{"compound": "FeHfNb", "space_group": "Imma", "method": "SG4", "lowest optical phonon at the zone centre (negative if imaginary) [cm⁻¹]": 55.48}
{"compound": "Lu2PtRu3", "space_group": "R-3m", "system": "on the lattice of La2Ru3Pt", "method": "hybrid DFT (HSE06)", "density of states within about 0.2 eV of the Fermi level [states/eV per atom]": 0.408}
{"compound": "Ba2Cd2O2SeTe", "space_group": "P3m1", "method": "SevenNet-0 (machine-learned potential)", "remark": "without LO-TO splitting", "highest zone-center phonon [cm⁻¹]": 419}
{"compound": "BaCN2 (barium cyanamide)", "space_group": "R-3m", "system": "+0.5% biaxial strain in the (0001) plane", "method": "PET-OMat-S (machine-learned potential)", "volume [Å³ per atom]": 21.2}
{"compound": "Ni2Si2Zn", "space_group": "I4/mmm", "method": "DFT (r2SCAN)", "resistivity times mean free path, ρλ (along c) [10⁻¹⁶ Ω m²]": 7.875}
{"compound": "MnFeCoSn", "space_group": "Pmmm", "method": "OFR2", "formation energy [eV per atom]": 0.04}
{"compound": "AuNb3Ta", "space_group": "Cm", "method": "DFT (r2SCAN)", "volume [Å³ per atom]": 17.9}
{"compound": "I4Na2Pb", "space_group": "Cmmm", "system": "+1.2% biaxial strain in the (001) plane", "method": "DFT (r2SCAN)", "longest distance from Na to its first shell of neighbours [Å]": 3.297, "strain normal to the (001) plane [%]": -0.639}
{"compound": "CuSbN2", "space_group": "I-42d", "method": "GAM", "volume [Å³ per atom]": 14.1}
{"compound": "BaPtCd3", "space_group": "I4mm", "system": "on the lattice of BaPtIn3", "method": "hybrid DFT (HSE06)", "remark": "without LO-TO splitting", "highest zone-center phonon [cm⁻¹]": 148}
{"compound": "IrMo2Rh", "space_group": "P4/mmm", "system": "+2.4% biaxial strain in the (001) plane, other dimensions held", "method": "optB88-vdW", "density of states within about 0.2 eV of the Fermi level [states/eV per atom]": 0.587, "mean Fermi velocity [10⁵ m/s]": 6.324, "energy relative to the unstrained cell [meV/atom]": 33.31, "mean in-plane stress, positive in tension [GPa]": 14.13}
{"compound": "Se2Te", "space_group": "R-3m", "system": "+3% biaxial strain in the (0001) plane", "method": "CHGNet 0.3.0+D3(BJ) (machine-learned potential)", "remark": "doubtful: it relaxed to a cell whose proportions differ from the given one's by over 8%", "volume [Å³ per atom]": 26.2}
{"compound": "As3Ga4N", "space_group": "Pmm2", "method": "DFT (PBEsol)", "lowest optical phonon at the zone centre (negative if imaginary) [cm⁻¹]": 65.73}
{"compound": "K2ScTe4Y", "space_group": "P2/m", "method": "DFT (LDA)", "remark": "doubtful", "electron effective mass [electron masses]": 0.51}
{"compound": "Ga3N7Sc4", "space_group": "R-3m", "method": "DFT (r2SCAN)", "volume [Å³ per atom]": 10.5}
{"compound": "orthorhombic copper germanate", "system": "-0.5% biaxial strain in the (001) plane", "method": "HSE06+D3(BJ)", "remark": "not the ground state", "theoretical band gap [eV]": 3.42, "lab value": "unstrained CuGeO3 (Pmma): optical gap = 3.5 eV (roughly, at an unstated temperature, from the absorption edge)"}